Within PW91, KNaLa2Sn4O12 (space group Pmm2) (remark: doubtful: it includes the strain energy of another functional's geometry) is found to have a formation energy of -2.04 eV per atom.

Within DFT-PBEsol, the (010) surface of CoNiAl5 (space group Cm) (7.0 Å film) is found to have a mean distance to the nearest neighbour of 2.417 Å, a distance between the film's outermost nuclei of 7.160 Å and a shortest distance between two atoms of 2.354 Å.

Within DFT-PBE, gallium on the silicon site in wurtzite SiC (1/18 substitution) (remark: doubtful: it includes the strain energy of another functional's geometry) is found to have a substitution energy of 2.57 eV.

Within MACE-MPA-0 (machine-learned potential), a neutral carbon-on-nitrogen antisite in Ti2CN (space group R-3m) (28-atom cell, chemical potentials of the pure elements) is found to have a formation energy of 1.87 eV.

ZrMoCS (space group P-6m2) was studied in DFT-PBE (remark: doubtful: it includes the strain energy of another functional's geometry), where its formation energy equals -0.83 eV per atom.

cubic Laves phase CaPt2 was studied in DFT-PBE, where its density of states within about 0.4 eV of the Fermi level equals 0.604 states/eV per atom.

a SnSi5(11-20) slab (space group P3m1) (film thickness: 7.9 Å, termination: H) was studied in DFT-r2SCAN, where its distance between the film's outermost nuclei other than H equals 6.363 Å and its shortest distance between two atoms other than H equals 2.343 Å.

The (010) surface of InGaAl2N4 (space group Cm) (8.1 Å film) was studied in PBE0@PBE, where its ionization potential equals 6.67 eV.

A neutral In vacancy in InAlO3 (space group P63/mmc) (30-atom cell) was studied in DFT (LDA), where its net spin moment of the cell equals 3 μB and its largest spin moment on one atom equals 0.283 μB.

a VCoSi(100) slab (space group Pnma) (film thickness 11.9 Å) was studied in DFT-PBEsol (remark: doubtful: it includes the strain energy of another functional's geometry), where its surface energy equals 3.53 J/m².

Within DFT-PBE, a MgZn2O3(010) slab (space group Imm2) (film thickness 4.9 Å) is found to have a calculated band gap of 1.86 eV. Experimentally, MgZn2O3 (alloy, P63mc) has a band gap of 3.99 eV (film, optical transmission).

The (11-20) surface of BaSrO2 (space group R-3m) (9.6 Å film) was studied in DFT-PBEsol, where its ionization potential equals 2.85 eV.

Within DFT-PBEsol, Si3CGe2 (space group P3m1) is found to have a density of states within about 0.2 eV of the Fermi level of 0.144 states/eV per atom.

A neutral Si vacancy (site 1 of 5) in GeSi7 (space group Amm2) (32-atom cell) was studied in DFT-PBE, where its mean outward shift of the defect site's first shell of neighbours equals -0.145 Å and its largest shift of a host atom equals 0.402 Å.

Al substituting for Ga in BaGa2H2 (space group P-3m1) (1 in 12) was studied in DFT-r2SCAN, where its density of states within about 0.4 eV of the Fermi level equals 0.054 states/eV per atom.

Si substituting for P (next to 1 B) in GaB2P3 (space group P3m1) (1 in 12) was studied in DFT-PBEsol (remark: doubtful), where its substitution energy equals 1.04 eV.